Simulation summary

formula	symmetry	system	functional	result	experiment
intermetallic AgSn2	Fm-3m	(111)-plane biaxial strain: +1.6%	WC	DOS within ~0.2 eV of E_F 0.506 states/eV per atom; avg. Fermi velocity v_F 9.985 10⁵ m/s	-
intermetallic V6RuMo	Amm2	-	vdW-DF2	DOS within ~0.2 eV of E_F 0.999 states/eV per atom	-
intermetallic TiIrCu	Cmcm	-	HSEsol	DOS within ~0.2 eV of E_F 0.184 states/eV per atom	-
intermetallic WAu5	Cmmm	-	GGA-PBEsol	DOS within ~0.2 eV of E_F 0.807 states/eV per atom; G_VRH 40.52 GPa; Hill-averaged Young's modulus 113.7 GPa; VRH Poisson's ratio 0.403; aggregate compressional wave velocity V_P 3.604 km s⁻¹; polycrystalline shear wave velocity 1.450 km s⁻¹	-
LaPtAl4Ge2 (lanthanum platinum aluminum germanide)	R-3m	-	DFT-LDA	DOS within ~0.2 eV of E_F 0.241 states/eV per atom	-
diamond cubic Sn	-	under +2.25% shear between [110] and [001]	MS1	DOS within ~0.2 eV of E_F 0.065 states/eV per atom; strain energy E_s 1.766 meV atom⁻¹; tangential stress 0.635 GPa	-
BaCu2Ga	R-3m	-	GGA-PBEsol	DOS within ~0.2 eV of E_F 0.527 states/eV per atom; avg. Fermi velocity v_F 5.523 10⁵ m/s; orientationally averaged unscreened plasma frequency 5.063 eV; in-plane Drude plasma frequency 5.919 eV; Drude ħω_p (c-axis component) 2.611 eV; directionally averaged resistivity–mean free path product 14.23 10⁻¹⁶ Ω m²	-
intermetallic TaIr	Cmmm	lattice fixed to that of VIr	HSE12s	DOS within ~0.2 eV of E_F 0.407 states/eV per atom; avg. Fermi velocity v_F 4.566 10⁵ m/s	-
CaIr2As2 (calcium iridium arsenide)	I4/mmm	lattice fixed to that of SrIr2As2	MS2	DOS within ~0.2 eV of E_F 0.408 states/eV per atom	-
Sr2ZrAlO6 (strontium zirconium aluminum oxide)	Fm-3m	-	r2SCAN meta-GGA	DOS within ~0.2 eV of E_F 0.450 states/eV per atom	-
intermetallic Hf2MnIr	Fm-3m	-	DFT-LDA	DOS within ~0.2 eV of E_F 0.325 states/eV per atom	-
intermetallic MgLa2Y	P4mm	(001)-plane biaxial strain: +1.6%	HSE06 hybrid DFT	DOS within ~0.2 eV of E_F 1.026 states/eV per atom; avg. Fermi velocity v_F 2.987 10⁵ m/s; strain energy E_s 1.973 meV atom⁻¹; average in-plane normal stress (+ tensile, − compressive) 0.665 GPa	-
LaV2Si2C	P4/mmm	-	r2SCAN meta-GGA	DOS within ~0.2 eV of E_F 0.581 states/eV per atom; G_VRH 113.0 GPa; Hill-averaged Young's modulus 272.4 GPa; elastic tensor component C11 331.1 GPa; elastic tensor component C12 84.94 GPa; elastic tensor component C13 76.59 GPa	-
LaScP2 (lanthanum scandium phosphide)	P4/mmm	-	GGA-PBEsol	DOS within ~0.2 eV of E_F 0.141 states/eV per atom; G_VRH 50.43 GPa; Hill-averaged Young's modulus 125.6 GPa; elastic tensor component C11 144.4 GPa; elastic tensor component C12 74.12 GPa; elastic tensor component C13 26.83 GPa	-
intermetallic CoPd3	P4/mmm	(001)-plane biaxial strain: -1%	r2SCAN meta-GGA	DOS within ~0.2 eV of E_F 0.928 states/eV per atom; spin polarization around the Fermi energy -59.05 %; largest local magnetic moment (spin contribution) 2.227 μB; strain energy E_s 1.949 meV atom⁻¹; average in-plane normal stress (+ tensile, − compressive) -2.194 GPa	unstrained CoPd3 (alloy, Fm-3m): ordered moment = 2 μB (for Co, neutron diffuse scattering)
W2TaSi6	Fmmm	-	r2SCAN meta-GGA	DOS within ~0.2 eV of E_F 0.245 states/eV per atom	-
intermetallic InLuZn	P-62m	lattice fixed to that of MgLuZn	GGA-PBEsol	DOS within ~0.2 eV of E_F 0.560 states/eV per atom	-
intermetallic VIr2Zn	P4/mmm	(001)-plane biaxial strain: +1%	r2SCAN meta-GGA	DOS within ~0.2 eV of E_F 0.734 states/eV per atom; avg. Fermi velocity v_F 4.872 10⁵ m/s; strain energy E_s 2.387 meV atom⁻¹; average in-plane normal stress (+ tensile, − compressive) 2.985 GPa	-
intermetallic Sr2PtAl	R3m	-1% axial strain in the [11-20] direction	HISS	DOS within ~0.2 eV of E_F 0.645 states/eV per atom; avg. Fermi velocity v_F 5.514 10⁵ m/s; strain energy E_s 0.412 meV atom⁻¹; uniaxial stress (+ tensile, − compressive) -0.337 GPa	-
intermetallic AuCuZnAl	F-43m	-	DFT-LDA	DOS within ~0.2 eV of E_F 0.179 states/eV per atom; avg. Fermi velocity v_F 14.33 10⁵ m/s	-
BaZnSi (barium zinc silicide)	P63/mmc	-	PBEsol+SOC	DOS within ~0.2 eV of E_F 0.344 states/eV per atom	-
LaNiRuSn2	I-4m2	-	TM	DOS within ~0.2 eV of E_F 0.659 states/eV per atom	-
Y2CuTe (yttrium copper telluride)	R3m	-	rev-vdW-DF2	DOS within ~0.2 eV of E_F 0.812 states/eV per atom; avg. Fermi velocity v_F 2.708 10⁵ m/s	-
VPdGa	P-62m	-	GGA-PBEsol	DOS within ~0.2 eV of E_F 1.005 states/eV per atom; spin polarization around the Fermi energy 6.65 %; G_VRH 59.01 GPa; Hill-averaged Young's modulus 159.6 GPa; elastic tensor component C11 275.6 GPa; elastic tensor component C12 172.0 GPa	-